Benchmark for LiPb (R-3m)

Volume: measured: 22.21 Å³/atom (diffraction) | calculated: r²SCAN 23.53 Å³/atom